| Crystal | Space group | Case | Method | Remark | Result | measured |
|---|---|---|---|---|---|---|
| Cu3AgCd2Ge2Te8 | C2 | - | DFT-PBEsol | - | calculated E<sub>gap</sub> 0.0 eV | - |
| MnGeO3 | Cmcm | - | DFT-PBEsol | not the ground state | largest single-site spin moment (m<sub>max</sub>) 4.447 μB | MnGeO3 (orthorhombic, Pbca): ordered moment 4.27 μB (for Mn, 1.1 K, Mn II site) |
| TaWMo<sub>2</sub> intermetallic | Immm | (1 0 0) face, t<sub>film</sub> = 11.1 Å | HSE12s | doubtful: it includes the strain energy of another functional's geometry | surface energy σ 4.0 J/m² | - |
| Ru<sub>4</sub>FeGa<sub>5</sub> intermetallic | P4/mmm | (1 1 0) face, t<sub>film</sub> = 8.4 Å | HSEsol | - | density of states within about 0.2 eV of the Fermi energy 0.387 states/eV per atom; spin polarization P close to the Fermi level -14.87 %; largest single-site spin moment (m<sub>max</sub>) 3.054 μB | - |
| Ti<sub>3</sub>Mo<sub>2</sub>Ni intermetallic | P4/mmm | - | DFT-r2SCAN | - | cell parameter a 3.125 Å; lattice constant c 9.191 Å | - |
| ordered Cd<sub>0.25</sub>Hg<sub>0.5</sub>Zn<sub>0.25</sub>Te | P-42m | In-on-Zn substitution, 1-in-4 replacement | DFT-PBEsol | doubtful | ΔE<sub>sub</sub> 0.4 eV | - |
| ordered Cd<sub>0.25</sub>Zn<sub>0.75</sub>S | Cm | - | DD-PBE0 | - | calculated widest DOS gap near the Fermi level E<sub>F</sub> 3.068 eV; calculated electronic gap between occupied and empty levels 3.068 eV | Cd0.25Zn0.75S (alloy, P63mc): band gap 3.2 eV (film, optical absorption) |
| Sc4ZnC2Bi | P-6m2 | - | r2SCAN+rVV10 | - | density of states within about 0.2 eV of the Fermi energy 0.554 states/eV per atom | - |
| Pt<sub>3</sub>NiO<sub>8</sub> (platinum nickel oxide) | R-3m | - | DFT (LDA) | doubtful: it includes the strain energy of another functional's geometry | ΔE<sub>f</sub> -0.8 eV per atom | - |
| SrNi<sub>2</sub>P<sub>2</sub> (strontium nickel phosphide) | I4/mmm | - | MACE-MPA-0 (machine-learned potential) | - | average volume per atom 17 Å³ per atom | - |
| PdPt<sub>3</sub>Ge<sub>2</sub> (palladium platinum germanide) | Pmc2<sub>1</sub> | (0 1 0) face, t<sub>film</sub> = 15.2 Å | optB88-vdW | - | WF 5.0 eV | - |
| Ir<sub>2</sub>Si (iridium silicide) | Fm-3m | (3 1 1) face, t<sub>film</sub> = 11.8 Å | WC | - | WF 5.0 eV | - |
| SrClBr | P4/nmm | neutral Cl vacancy defect, 24-atom cell, μ<sub>i</sub> = μ<sub>i</sub>(pure element) | PET-OMat-S (machine-learned potential) | - | formation energy 4.5 eV | - |
| MgLaSc2Pd4 | R-3m | substitutional Hf on the Sc site, 1 in 8 | DFT-PBEsol | - | ΔE<sub>sub</sub> 0.5 eV | - |
| CdInAsS | R3m | - | DFT-PBEsol | - | elastic constant C<sub>44</sub> 18.92 GPa; VRH Poisson's ratio 0.328; longitudinal wave velocity of the polycrystalline aggregate 4.077 km/s; speed of sound (shear waves, polycrystal) 2.061 km/s; θ<sub>D</sub> from the mean sound velocity 230.7 K | - |
| Au<sub>2</sub>PdSn intermetallic | I-4m2 | (1 0 0) face, t<sub>film</sub> = 4.1 Å | HSE12s | doubtful: it includes the strain energy of another functional's geometry | surface energy σ 0.9 J/m² | - |
| tetragonal manganese mononitride | - | - | HSEsol | - | largest single-site spin moment (m<sub>max</sub>) 3.684 μB | MnN (θ, tetragonally distorted rocksalt, I4/mmm): ordered moment 3.3 μB (for Mn, 298 K, neutron powder diffraction) |
| NaFeS<sub>2</sub>O<sub>8</sub> | C2/m | neutral S vacancy defect, periodic cell with 36 atoms | DFT-HSE06 | not the ground state | calculated widest DOS gap near the Fermi level E<sub>F</sub> 2.686 eV; calculated electronic gap between occupied and empty levels 2.686 eV; total spin magnetic moment of the cell 15 μB; largest single-site spin moment (m<sub>max</sub>) 4.193 μB | - |
| Mg3TiCo4 | P4/mmm | - | MACE-MPA-0 (machine-learned potential) | - | average volume per atom 14 Å³ per atom | - |
| ordered Hf<sub>0.6</sub>Ti<sub>0.4</sub>S<sub>0.4</sub>Se<sub>1.6</sub> | C2/m | sheet, 1 layer thick | r2SCAN+D3(BJ) | - | mean NN distance 2.550 Å; distance between the outermost atomic planes 3.236 Å; cell parameter a 3.658 Å; lattice constant b 31.60 Å | - |
| In3PAs2 | Imm2 | (100) surface, 8.5 Å film | DFT (LDA) | - | electron affinity χ 4.2 eV | - |
| B2 TiRu | Pm-3m | Hf-on-Ru substitution, 1-in-16 replacement | DFT-PBEsol | - | density of states within about 0.4 eV of the Fermi energy 0.478 states/eV per atom | - |
| Hf<sub>2</sub>TiSnS<sub>8</sub> (hafnium titanium tin sulfide) | P3m1 | neutral S vacancy defect (site 8 of 8), 36-atom cell, μ<sub>i</sub> = μ<sub>i</sub>(pure element) | PET-OMat-S+D3(BJ) (machine-learned potential) | - | formation energy 3.7 eV | - |
| Hf3VS2Se6 | Cm | neutral Hf vacancy (next to 1 S and 5 Se), 36-atom cell | rVV10 | - | density of states within about 0.4 eV of the Fermi energy 0.517 states/eV per atom; spin polarization P close to the Fermi level 27.02 %; total spin magnetic moment of the cell 2.256 μB; largest single-site spin moment (m<sub>max</sub>) 1.098 μB | - |
| Cs<sub>2</sub>VF<sub>4</sub> (cesium vanadium fluoride) | I4/mmm | (0 0 1) face, t<sub>film</sub> = 7.3 Å | vdW-DF2 | not the ground state; doubtful: it includes the strain energy of another functional's geometry | surface energy σ 0.2 J/m² | - |
| In<sub>3</sub>Se (indium selenide) | R-3m | (10-10) face, t<sub>film</sub> = 6.8 Å | r2SCAN+D3(BJ) | - | calculated E<sub>gap</sub> 0.0 eV | - |
| Ca<sub>3</sub>Mg<sub>3</sub>In<sub>2</sub>Ga intermetallic | P-62m | (10-10) face, t<sub>film</sub> = 20.6 Å | DFT-PBEsol | - | surface energy σ 0.9 J/m² | - |
| Cs<sub>2</sub>GeCl<sub>5</sub>Br | I4mm | (1 0 0) face, t<sub>film</sub> = 14.7 Å | HISS | - | calculated direct gap E<sub>g</sub>,dir 3.825 eV | - |
| RhPt8Al2 | C2/m | (001) surface, 5.9 Å film | DFT-HSE06 | - | density of states within about 0.2 eV of the Fermi energy 0.550 states/eV per atom | - |
| HfSeTe | C2/m | P substituting for Se, 1 in 12 | TM | - | density of states within about 0.4 eV of the Fermi energy 0.174 states/eV per atom | - |
| BaRh<sub>2</sub>GeP | I4mm | - | DFT-PBEsol | - | elastic constant C<sub>33</sub> 95.14 GPa; elastic constant C<sub>44</sub> 39.41 GPa; VRH Poisson's ratio 0.259; longitudinal wave velocity of the polycrystalline aggregate 4.518 km/s; speed of sound (shear waves, polycrystal) 2.575 km/s; θ<sub>D</sub> from the mean sound velocity 313.3 K | - |
| Hf2GaN | R3m | (11-20) surface, 9.5 Å film | DFT-PBEsol | - | calculated E<sub>gap</sub> 0.0 eV | - |